Q: What does GGA-PBEsol give for SiSn (R3m) (+1.8% shear strain between [1-100] and [11-20]) (remark: doubtful)?
A: The energy difference ΔE with respect to the unstrained lattice is 0.493 meV per atom.

Q: What does WC give for zinc-blende cadmium telluride (F4̄3m) (-2.4% biaxial strain in the (001) plane)?
A: The energy difference ΔE with respect to the unstrained lattice is 5.321 meV per atom and the avg. in-plane stress (+ = tension) is -1.054 GPa.

Q: What does optB88-vdW give for pre-perovskite lead titanium oxide (+1% uniaxial strain along [110]) (remark: doubtful)?
A: The direction-averaged hole mass m_h (harmonic mean) is 1.387 m_e.

Q: What does LDA give for CaF2-type cobalt disilicide (+2% biaxial strain in the (001) plane) (remark: without LO-TO splitting)?
A: The highest-frequency Γ mode without LO–TO splitting is 366 cm⁻¹.

Q: What does GGA-PBE give for the barium strontium hafnium oxide BaSrHf₂O₆ (P4/mmm) (+1% uniaxial strain along [001], other dimensions held)?
A: The CBM effective mass is 0.49 m_e.

Q: What does r²SCAN give for GaAlBN₃ (P3m1) (at 6 GPa)?
A: The dilatation ΔV/V is -2.448 %.

Q: What does GGA-PBE give for phenacite-type germanium(IV) nitride (+1% biaxial strain in the (0001) plane)?
A: The CBM effective mass is 0.21 m_e.

Task: estimate the r2SCAN+rVV10 result for Ru₂NiAl₃ intermetallic (Pmmm) (+2.25% uniaxial strain along [100], other dimensions held).
Answer: electronic DOS in a window of about ±0.4 eV centered on the Fermi energy 0.323 states/eV per atom, energy difference ΔE with respect to the unstrained lattice 6.853 meV per atom and uniaxial stress (tension positive) 7.451 GPa

Q: What does r²SCAN give for In₂Ge₂O₇ (indium germanate) (Fd3̄m) (-0.5% biaxial strain in the (110) plane) (remark: doubtful)?
A: The direction-averaged hole mass m_h (harmonic mean) is 1.827 m_e.

Q: What does r²SCAN give for Ti₃W₃Ir₂ intermetallic (Pmm2) (+1.2% biaxial strain in the (001) plane)?
A: The volume is 15.7 A^3/atom.

Task: estimate the GGA-PBE result for the yttrium scandium gallium nitride Y₆ScGaN₈ (P2/m) (remark: doubtful: it includes the strain energy of another functional's geometry).
Answer: heat of formation -1.47 eV/atom

Q: What does AM05 give for the indium gallium aluminum phosphide InGaAlP₃ (P3m1)?
A: The CBM effective mass is 0.13 m_e.

Task: estimate the PBE+D3(BJ) result for WNbS₃Te (P3m1).
Answer: mass per unit volume 7.142 g/cc, average distance from each atom to its closest neighbor 2.490 angstrom, unit-cell parameter a 3.312 angstrom, unit-cell edge length c 12.25 angstrom and mean bond length between the Nb site and its 6 nearest neighbours 2.466 angstrom

Task: estimate the HSE06@PBE result for LaNbO4 (P-4m2).
Answer: calculated E_gap 3.43 eV
When LaNbO4 (C2/c) is measured, the optical gap is 4.35 eV (from a fit that allows for excitons, at an unstated temperature, by diffuse reflectance, on a powder).

Q: What does PBE+U give for the platinum nickel oxide Pt₃NiO₄ (R3̄)?
A: The max. atomic spin moment m_s is 1.760 μ_B.

Task: estimate the HSEsol result for the strontium zirconium titanium oxide Sr₂ZrTiO₆ (Fm3̄m) (on the lattice of Ba2ZrTiO6).
Answer: calculated E_g^dir 3.661 eV

Task: estimate the GGA-PBE result for MgSnSiO₅ (Amm2) (+2.4% uniaxial strain along [001], other dimensions held) (remark: doubtful).
Answer: direction-averaged hole mass m_h (harmonic mean) 2.867 m_e

Task: estimate the LDA result for CsN₃ (cesium azide) (P4/mmm).
Answer: volume 20.6 A^3/atom

Q: What does LDA give for YAgSTe (Pmm2) (+1% biaxial strain in the (001) plane)?
A: The volume is 24.0 A^3/atom.

Q: What does optB88-vdW give for the rhenium iron nitride ReFe₃N (Pm3̄m)?
A: The magnetic moment per atom is 0.94 μB per atom.

Q: What does PET-MAD-S 1.6 (machine-learned potential) give for cubic magnesium peroxide (+1% biaxial strain in the (110) plane, other dimensions held)?
A: The energy difference ΔE with respect to the unstrained lattice is 1.842 meV per atom and the avg. in-plane stress (+ = tension) is 3.076 GPa.

Q: What does GGA-PBEsol give for BaTaAsO2 (P4/mmm)?
A: The K_0 is 133 GPa.

Q: What does PBE+SOC give for dhcp Al (P63/mmc) (remark: doubtful)?
A: The Fermi velocity averaged over the Fermi surface is 12.60 10⁵ m/s.

Task: estimate the GGA-PBE result for CdMnTe2 (P3m1) (remark: not the ground state).
Answer: volume 34.1 A^3/atom

Q: What does GGA-PBE give for TlSe (thallium monoselenide) (P6₃/mmc) (started as NiAs type)?
A: The volume is 28.2 A^3/atom.
Experimentally, TlSe (I4/mcm) has a volume of 28.02 Å³/atom (diffraction).

Q: What does LDA give for MgSnZn2O4 (P3m1)?
A: The volume is 12.6 A^3/atom.

Q: What does LDA give for LaB6 (Pm-3m)?
A: The K_0 is 185 GPa.
When LaB6 (Pm-3m) is measured, the bulk modulus is 170 GPa (200 K, from elastic constants).

Task: estimate the MACE-MPA-0+D3(BJ) (machine-learned potential) result for Ga₈Se₅S₃ (P3m1).
Answer: elastic constant C44 11.88 GPa

Task: estimate the GGA-PBEsol result for Rb2S (Pnma).
Answer: unit-cell parameter a 8.218 angstrom, cell length b 5.049 angstrom, unit-cell edge length c 9.868 angstrom, mass per unit volume 3.293 g/cc and average distance from each atom to its closest neighbor 3.256 angstrom
When Rb2S (Fm-3m) is measured, the density is 2.913 g/cm³.

Task: estimate the LDA result for SiGe (R3̄m).
Answer: G_VRH 57.96 GPa, isotropic Young's modulus in the Voigt–Reuss–Hill (VRH) scheme 141.8 GPa, elastic constant C11 171.4 GPa, elastic constant C12 47.95 GPa and elastic constant C13 38.33 GPa

Q: What does GW (G0W0@PBE) give for tetragonal zinc difluoride?
A: The calculated E_gap is 6.87 eV.
Experimentally, ZnF2 (P42/mnm) has a band gap of 7.0 eV.

Q: What does GGA-PBE give for Cd₅ZnS₅Se (P3m1) (at 1 GPa)?
A: The volume is 25.2 A^3/atom.